{"compound": "SrRbCl2Br", "space_group": "P4/mbm", "method": "DFT-PBEsol", "electron effective mass [m_e]": 0.39}
{"compound": "FeV3Sc4O12", "space_group": "P-1", "method": "DFT-HSE06", "remark": "doubtful: it includes the strain energy of another functional's geometry", "formation energy [eV/atom]": -3.08}
{"compound": "CsBC2F8", "space_group": "P21/m", "system": "(0 1 0) face, film 3.8 angstroms in thickness", "method": "N12", "ionization potential [eV]": 7.19}
{"compound": "Al3Pd2Ce", "space_group": "P6/mmm", "system": "Si_Al defect, x_Si = 16.7%", "method": "rMS-RPBEl", "density of states within about 0.4 eV of the Fermi level [states/eV per atom]": 0.979, "spin polarisation near the Fermi level [%]": 55.56, "net spin moment of the cell [μB]": 1.614, "largest spin moment on one atom [μB]": 0.693}
{"compound": "α-Ta2C", "method": "optB88-vdW", "density of states within about 0.4 eV of the Fermi level [states/eV per atom]": 0.280}
{"compound": "Mg2GeO4", "space_group": "Fd-3m", "system": "Si_O defect, 1/32 substitution", "method": "DFT-r2SCAN", "net spin moment of the cell [μB]": 2, "largest spin moment on one atom [μB]": 0.591}
{"compound": "Ni5Pt6P", "space_group": "Immm", "method": "DFT-HSE06", "density of states within about 0.4 eV of the Fermi level [states/eV per atom]": 0.265, "spin polarisation near the Fermi level [%]": -28.78, "largest spin moment on one atom [μB]": 1.358}
{"compound": "PtFe4Hf", "space_group": "F-43m", "method": "HSE12s", "density of states within about 0.4 eV of the Fermi level [states/eV per atom]": 0.441, "spin polarisation near the Fermi level [%]": -48.35, "largest spin moment on one atom [μB]": 3.290}
{"compound": "InTi", "space_group": "Pmma", "system": "(0 0 1) face, film 10.2 angstroms in thickness", "method": "mTASK", "density of states within about 0.2 eV of the Fermi level [states/eV per atom]": 1.097}
{"compound": "PdPtSrO6", "space_group": "P312", "method": "SevenNet-0 (machine-learned potential)", "remark": "without LO-TO splitting", "highest zone-center phonon [cm-1]": 583}
{"compound": "Bi2LaLi2Na", "space_group": "C2/m", "system": "neutral v_Na defect, 24 atoms per supercell, pure elements as reference", "method": "BLYP", "remark": "doubtful: it includes the strain energy of another functional's geometry", "formation energy [eV]": 0.71}
{"compound": "Ca2SrTe3", "space_group": "P-3m1", "system": "(10-10) face, film 11.8 angstroms in thickness", "method": "DFT-HSE06", "surface energy [J/m2]": 0.89}
{"compound": "PbO2", "space_group": "Pnma", "system": "(100) surface, 16.3 Å film", "method": "WC", "density of states within about 0.2 eV of the Fermi level [states/eV per atom]": 0.243}
{"compound": "CdZn2O3", "space_group": "I4/mmm", "system": "(110) surface, 4.5 Å film", "method": "DFT-PBEsol", "theoretical band gap [eV]": 0.42}
{"compound": "CoFeMn2", "system": "(11-20)-oriented slab, thickness of about 7 Å, with substitution of the outermost Mn by Cr", "method": "DFT-r2SCAN", "remark": "doubtful", "density of states within about 0.2 eV of the Fermi level [states/eV per atom]": 0.898, "spin polarisation near the Fermi level [%]": -14.55, "largest spin moment on one atom [μB]": 3.678}
{"compound": "MoTiCN", "space_group": "P-3m1", "system": "Sn_Ti defect (next to 6 N), 1/8 substitution", "method": "DFT-PBEsol", "density of states within about 0.4 eV of the Fermi level [states/eV per atom]": 0.417}
{"compound": "HfTlS2Cl", "space_group": "P21/m", "system": "(0 1 0) face, film 12.8 angstroms in thickness", "method": "DFT-HSE06", "surface energy [J/m2]": 0.35}
{"compound": "HfZr2Co9", "space_group": "R-3m", "method": "PET-OMat-S (machine-learned potential)", "volume [Å³/atom]": 13.1}
{"compound": "Cu7Rh3", "space_group": "C2/m", "system": "(1 1 0) face, film 7.0 angstroms in thickness", "method": "WC", "work function [eV]": 4.61}
{"compound": "BiIn3Ni2", "space_group": "Fmm2", "method": "r2SCAN+rVV10", "volume [Å³/atom]": 18.9}
{"compound": "Ir9ZrHf2", "space_group": "P4/mmm", "method": "PET-OMat-S (machine-learned potential)", "bulk modulus [GPa]": 268}
{"compound": "KSeO4", "space_group": "P-1", "method": "DFT-r2SCAN", "formation energy [eV/atom]": -1.05}
{"compound": "hexagonal FeBaO3", "system": "neutral v_O defect (site 1 of 2), 30 atoms per supercell, pure elements as reference", "method": "DFT-r2SCAN", "formation energy [eV]": 1.88}
{"compound": "PdBi2", "space_group": "Fm-3m", "system": "(1 1 0) face, film 11.9 angstroms in thickness", "method": "DFT-HSE06", "work function [eV]": 4.20}
{"compound": "ordered ZrS0.5Se1.5", "space_group": "Pmn21", "system": "two-dimensional crystal, 4 monolayers", "method": "r2SCAN+rVV10", "remark": "doubtful", "ionization potential [eV]": 5.82}
{"compound": "Al2GaAs2Sb", "space_group": "Imm2", "system": "(0 1 0) face, film 6.2 angstroms in thickness", "method": "r2SCAN+D3(BJ)-ATM", "ionization potential [eV]": 4.86}
{"compound": "Ag3ScAs2O7N", "space_group": "Cm", "system": "pair in the close arrangement", "method": "optPBE-vdW", "net spin moment of the cell [μB]": 2, "largest spin moment on one atom [μB]": 0.648}
{"compound": "ScZrF6", "space_group": "Fm-3m", "system": "Lu substituting for Zr, 1 in 4", "method": "MACE-MPA-0 (machine-learned potential)", "substitution energy [eV]": -4.23}
{"compound": "Rh6ZrSc5", "space_group": "Cmmm", "method": "DFT-HSE06", "theoretical band gap [eV]": 0.00}
{"compound": "Cr3Co", "space_group": "Cmcm", "method": "PET-OMat-S (machine-learned potential)", "remark": "without LO-TO splitting", "highest zone-center phonon [cm-1]": 316}
{"compound": "ordered GeS0.25Se0.5Te0.25", "system": "Br_Se defect (site 1 of 2) in a sheet, 1/8 substitution", "method": "DFT-HSE06", "work function [eV]": 4.26}
{"compound": "LaSe2", "space_group": "P21/c", "method": "DFT-HSE06", "theoretical band gap [eV]": 0.75, "expt.": "LaSe2 (P21/c): band gap = 1.06 eV (film, optical transmission)"}